First-principles data

WSSe in P-3m1, P-3m1 order with 15% unlike pairs / PBE0@PBE / calculated band gap 2.0 eV; vs measured: WSSe (P3m1): optical gap 1.89 eV (film, 1 layer, 4 K, reflectance contrast and photoluminescence)
C14 Laves phase Fe2Ti in P6_3/mmc, No. 194 / GGA-PBEsol / average volume per atom 12 Å³/atom; vs measured: volume 12.89 Å³/atom (diffraction)